First-principles data

Within r²SCAN, V5O4(PO4)2 [P-1, #2] is found to have a theoretical density of 4.34 g/cc, a decomposition energy ΔEd (compound minus competing phases) of 27 meV per atom and a cohesive energy (E_coh) of 5.93 eV/atom.

Within r²SCAN, NaMnSe2 [Pm] is found to have an atomic volume of 25.1 A^3/atom.

K2LiScF6 [P-3m1, #164] was studied in HSE, where its atomic volume equals 15.5 A^3/atom.

Within HSE, Na2PaF7 [C2/c, #15] is found to have a calculated band-gap energy of 6.45 eV.

ZnCo4SiO8 [Imm2, #44] was studied in r2SCAN+U, where its theoretical density equals 5.62 g/cc.

Within GGA-PBE, BaCa3Se4 [P63/mmc, #194] is found to have a formation energy of -2.01 eV/atom.

Within r2SCAN+U+rVV10 fit to orders, RbVMoCl6 [P1, #1] (transition: Néel) is found to have a Weiss constant from a fit to ordered spin states of -747 K.

orthorhombic perovskite EuHfO3 was studied in r²SCAN, where its calculated band-gap energy equals 0.69 eV.

GaTeCl [Pnnm, #58] was studied in r2SCAN+rVV10, where its theoretical density equals 4.49 g/cc, its decomposition energy ΔEd (compound minus competing phases) equals -53 meV per atom and its cohesive energy (E_coh) equals 3.16 eV/atom. As measured, GaTeCl (phase not stated) has a density of 4.17 g/cm³.

full-Heusler Fe2TaAl [Fm-3m, #225] was studied in GGA-PBE, where its atomic volume equals 12.9 A^3/atom.

KPdO3 [R-3, #148] was studied in r²SCAN, where its formation energy equals -0.74 eV/atom.

Na2PdC2 [P-3m1, #164] was studied in r2SCAN+rVV10, where its theoretical density equals 3.33 g/cc, its decomposition energy ΔEd (compound minus competing phases) equals 43 meV per atom and its cohesive energy (E_coh) equals 4.42 eV/atom.

Rb2MgBr4 [I4/mmm, #139] was studied in r2SCAN+rVV10, where its magnetization M equals 0.00 μB/atom.

Within r²SCAN, Hf2NbCo4RhB2 [P4/mbm] is found to have a largest site-resolved magnetic moment of 1.12 μ_B, a magnetisation μ0M of 0.35 T, an unsigned degree of spin polarisation at EF of 77 % and an energetic preference for ferromagnetism over the lowest-lying alternative ordering of 4.3 meV per magnetic atom.

Sr2CrOsO6 [P4/mcc, #124] was studied in r2SCANh, where its largest site-resolved magnetic moment equals 2.32 μ_B, its magnetisation μ0M equals 0.00 T and its energetic preference for ferromagnetism over the lowest-lying alternative ordering equals -224 meV per magnetic atom. Measurements on Sr2CrOsO6 (R-3) find an ordered moment of 2.03 μB (for Cr, give or take 0.3, at 2 K, by neutron diffraction, on a powder). Measurements on Sr2CrOsO6 (R-3) find a saturation moment per atom of 0.022 μB (polycrystal, 4.5 K, vibrating-sample magnetometry up to 35 T).

Within r²SCAN, Tl3B3S10 [P-1, #2] is found to have a theoretical density of 4.45 g/cc, a decomposition energy ΔEd (compound minus competing phases) of 0 meV per atom and a cohesive energy (E_coh) of 3.83 eV/atom.